First-principles data

| compound | symmetry | system | theory | mean atomic volume [Å³ per atom] | lab value |
|---|---|---|---|---|---|
| ZnHfO3 | R-3c | - | MACE-MPA-0 (machine-learned potential) | 12.1 | - |
| Ca2ScReO6 | Fm-3m | - | PBEsol | 12.3 | - |
| Cu2ScGaO4 | P-6m2 | 2:2 superlattice | MACE-MPA-0 (machine-learned potential) | 12.4 | - |
| IrPtNi2GeSi3 | Pm | 1:1 superlattice | PET-OMat-S (machine-learned potential) | 13.9 | - |
| chalcopyrite ZnSnAs2 | I-42d | - | PET-MAD-S 1.6 (machine-learned potential) | 25.3 | volume 25.04 Å³/atom (diffraction) |
| LaScAg2O4 | P2/m | 1 + 1 superlattice | r2SCAN | 16.5 | - |
| YAlGe | Cmcm | - | PET-OMAD-S (machine-learned potential) | 19.8 | volume 20.31 Å³/atom (diffraction) |
| Pb2Sn2TeSSe2 | P4/mmm | 1:1 superlattice | LDA | 27.1 | - |
| MgSiS3 | Cc | - | PBEsol | 22.2 | - |
| MoWS3Se | P3m1 | 2:2 superlattice | PBE+D3(BJ) | 17.9 | - |
| Mg2ZnCdHg2Te6 | Pmm2 | 1:1 superlattice | r2SCAN | 33.7 | - |
| Rh2SiGe | Pmc21 | 1 + 1 superlattice | SevenNet-0 (machine-learned potential) | 14.7 | - |
| CuNi | P4/mmm | 3:3 superlattice | MEAM (force field) | 11.3 | - |
| CsCl-type CsBr | Pm-3m | - | r2SCAN | 40.4 | - |
| AlGaN2 | P-6m2 | 3:3 superlattice | PBE | 10.9 | - |
| SrMnO3 (strontium manganese trioxide) | P63/mmc | - | r2SCAN | 12.4 | - |